* GaAl2N3 in Immm: DFT-LDA calculated bandgap 2.54 eV [lab value: GaAl2N3 (alloy, P63mc): band gap 4.87 eV (film, optical transmittance and reflectance)]
* Ti2V2Si3Pd in Pmmm: GGA-PBEsol calculated bandgap 0.00 eV